Calculated properties

Formula	Space group	System	Method	Remark	Result	observed
Sr2OsGeO6	Fm-3m	-	MACE-MPA-0 (machine-learned potential)	-	ΔHf -2.05 eV atom⁻¹	-
HfWTi2O8	Pm, monoclinic	under biaxial strain of +1% in the (001) plane	vdW-DF-C09	-	atomic volume 11.2 Å^3/atom	-
SrZr3O6	R32, rhombohedral	under 15 GPa	HSE06	doubtful: the step to a band edge, which was taken from another method's bands, may not hold here	calculated band gap Eg 0.50 eV	-
YInF6	P4/mmm, tetragonal	-	LDA	-	atomic volume 18.5 Å^3/atom	-
Pd2Co3	R-3m, rhombohedral	-	EAM (force field)	-	atomic volume 12.9 Å^3/atom	-
SrTiO3	R3m	-	GGA-PBE	-	ΔE (vs. Pm-3m phase) -1.44 meV atom⁻¹	-
Ga2AlP3	P3m1	+1.2% biaxial strain in the (0001) plane	PBE+D4	-	calculated Eg (direct) 1.553 eV	-
SnSi5Ge6	Pm, monoclinic	under uniaxial strain of +0.8% in the [100] direction	r²SCAN	-	calculated Eg (direct) 0.540 eV	-
MgCu2SnS4	I-4, tetragonal	-	GGA-PBE	-	ΔHf -0.62 eV atom⁻¹	-
Ca2Ni7B3	P6/mmm, hexagonal	-	GGA-PBE	-	maximum atom-resolved spin moment 0.000 Bohr magnetons	-
Ge2Sb2Se5	Cm, monoclinic	-	r²SCAN	-	atomic volume 26.7 Å^3/atom	-
Se	P3_121, trigonal	shear strain of +4.5% between the [11-20] and [1-100] directions	PBE+D3	-	energy relative to the unstrained structure 1.574 meV atom⁻¹; shearing stress (τ) 0.441 GPa	-
SrSn2	P6/mmm, hexagonal	constrained to the SrGa2 lattice	LDA	-	calculated band gap Eg 0.00 eV	-
zinc-blende ZnTe	-	-	GGA-PBE	-	calculated Eg (direct) 1.093 eV	band gap = 2.26 eV (cubic, 300 K)
hexagonal C40 TiSi2	-	-	GGA-PBEsol	-	c33 417.9 GPa; c44 87.83 GPa; VRH Poisson's ratio 0.186; polycrystalline longitudinal elastic wave velocity vl 8.735 km s⁻¹; transverse sound velocity vt of the polycrystalline aggregate 5.426 km s⁻¹; θD from the mean sound velocity 742.0 K	TiSi2 (Fddd): Poisson's ratio = 0.188 (single crystal, Hill average of Nakamura's measured elastic constants), longitudinal speed of sound = 8.63 km/s (at room temperature, from the elastic constants, on a single crystal), transverse speed of sound = 5.345 km/s (single crystal, Hill average of Nakamura's measured single-crystal elastic constants), Debye temperature = 662 K (single crystal, calorimetric, T^3 term of the specific heat)
In4PAs3	R3m	at 2 GPa	LAK	-	calculated Eg (direct) 0.974 eV	-
In2NP	R3m	-	SevenNet-0 (machine-learned potential)	-	ΔHf 0.11 eV atom⁻¹	-
NaFeO2	R-3m, rhombohedral	nonmagnetic calculation	LDA	-	energy difference E − E(FM start) 157.9 meV per Fe atom	-
CaLi9Co2	P6/mmm, hexagonal	-	MACE-MPA-0 (machine-learned potential)	-	ΔHf 0.22 eV atom⁻¹	-
Na2MnF6	Fm-3m	-	GGA-PBEsol	-	calculated band gap Eg 2.37 eV	-
MgZn3SSe3	Pm, monoclinic	under biaxial strain of -1% in the (001) plane	LDA	-	CBM effective mass 0.13 m_0	-
LiPF6	R-3	-	GGA-PBE	-	CBM effective mass 0.84 m_0	-
SnV3Ge4	P-43m	-	GGA-PBEsol	-	atomic volume 23.6 Å^3/atom	-
Mn2P2O7	P21/c	+1.6% biaxial strain in the (001) plane	LDA	not the ground state	d_max from Mn to its first coordination shell 2.268 Å; (001) out-of-plane strain -1.876 %	-